Calculated properties

crystal	symmetry	system	method	result	expt.
monoclinic PrLi5O4	C2/m	-	r²SCAN	volume 10.6 Å³ per atom	-
monoclinic CrZn3HgCl8	C2	-	r2SCAN+U	calculated electronic band gap 1.74 eV	-
tetragonal OsLiBrF5	P4/n	-	r²SCAN	volume 16.9 Å³ per atom	-
LiBiO2	C2/c	-	r²SCAN	formation enthalpy -1.60 eV atom⁻¹	-
tetragonal V2OsO6	P42/mnm	-	r2SCAN+U	site magnetic moment (max.) 1.20 Bohr magnetons; saturation magnetization 0.00 T; Fermi-level spin polarization magnitude 0.0 %; energy gain of the FM state over the most stable alternative spin configuration -12.5 meV per magnetic atom	-
tetragonal PbSe (lead(II) selenide)	I41/a	-	HSE	calculated electronic band gap 1.52 eV	PbSe (Fm-3m): band gap = 0.27 eV (powder, diffuse reflectance)
Rb2CrBr4	I4/mmm	-	r2SCAN+U	magnetic moment per atom 0.00 μB per atom	-
triclinic RbHSO4·H2O	P1	-	HSE	calculated electronic band gap 7.03 eV	-
orthorhombic LiOsO3 (lithium osmate)	Pnnm	-	r²SCAN	magnetic moment per atom 0.00 μB per atom	-
trigonal MoSiN2S	P3m1	-	r2SCAN+rVV10	volume 12.5 Å³ per atom	-
orthorhombic PdK2P2	Cmcm	spin-restricted	r²SCAN	ρ 3.03 g/cm³; cohesive energy 2.94 eV atom⁻¹; electronic DOS g(EF) 0.58 per eV per atom	PdK2P2 (K2PdAs2 type, Cmcm): density = 3.142 g/cm³ (X-ray)
cubic Cs3BiBr6 (cesium hexabromobismuthate(III))	Fm-3m	-	r2SCAN+rVV10	formation enthalpy -1.52 eV atom⁻¹	-
rhombohedral MgK4Te3O12	R-3m	element: K, temperature: 1200, vacancies: 2	PET-MAD, by classical dynamics	log10 of the K tracer diffusion coefficient (or its upper bound) at 1200 K with 2% K vacancies, from MD with a universal interatomic potential -6.02 cm²/s; log₁₀ K-ion conductivity (or upper bound) at 1200 K with 2% K vacancies from MD with a universal interatomic potential -1.47 S/cm; activation energy for K diffusion with 2% K vacancies from MD with a universal potential 0.75 eV	-
rhombohedral InZnLi3Ge2	R3m	-	r2SCAN+rVV10	volume 16.9 Å³ per atom	-
tetragonal PbBrF (lead bromofluoride)	P4/nmm	-	r2SCAN+rVV10	calculated electronic band gap 2.92 eV	-
monoclinic ThI3F	C2/m	-	rev-vdW-DF2	calculated minimum direct band gap 1.93 eV	-
orthorhombic ThSe2 (thorium diselenide)	Pnma	-	r2SCAN+rVV10	magnetic moment per atom 0.00 μB per atom	-
CeNi4IrAs3	Cmc21	-	GGA-PBE	magnetic moment per atom 0.00 μB per atom	-
orthorhombic HfCuKS3	Cmcm	-	r²SCAN	energy to release solid elemental sulfur 1.76 eV per S atom; weight loss as sulfur in the first decomposition step 4.2 %	-
trigonal Mn7Ni4CdF24	P312	-	r2SCAN+U	formation enthalpy -2.67 eV atom⁻¹	-
MnPdF4	Cmmm	-	HSE	volume 13.7 Å³ per atom	-
BeIF	P21/c	-	HSE06+D3	calculated electronic band gap 6.09 eV	-
tetragonal PbLiNa2	P4/nmm	-	r²SCAN	volume 25.0 Å³ per atom	-
TaNTe	Pmmn	-	r2SCAN+rVV10	formation enthalpy -0.85 eV atom⁻¹	-
trigonal ScCsP2O7	P312	-	DD-r2SCANH with spin-orbit coupling	calculated electronic band gap 8.83 eV	-
tetragonal BiZrCa	P4/nmm	-	r²SCAN	volume 27.9 Å³ per atom	-
trigonal HfLu2H2O4	P-3m1	-	HSE	calculated electronic band gap 3.85 eV	-
ilmenite-type sodium manganese trichloride	-	-	r2SCAN+U+rVV10	volume 22.9 Å³ per atom	volume = 23.36 Å³/atom (diffraction)
tetragonal VCuF4	I41md	-	r2SCAN+rVV10	calculated electronic band gap 0.00 eV	-
hexagonal NbSeS	P-6m2	-	optB86b-vdW	volume 20.1 Å³ per atom	-
BaGaH5	Pmn21	-	HSE	calculated electronic band gap 4.17 eV	-
VMoC2	R-3m	-	GGA-PBE	modulus of elasticity in shear 195 GPa; Young modulus 487 GPa	-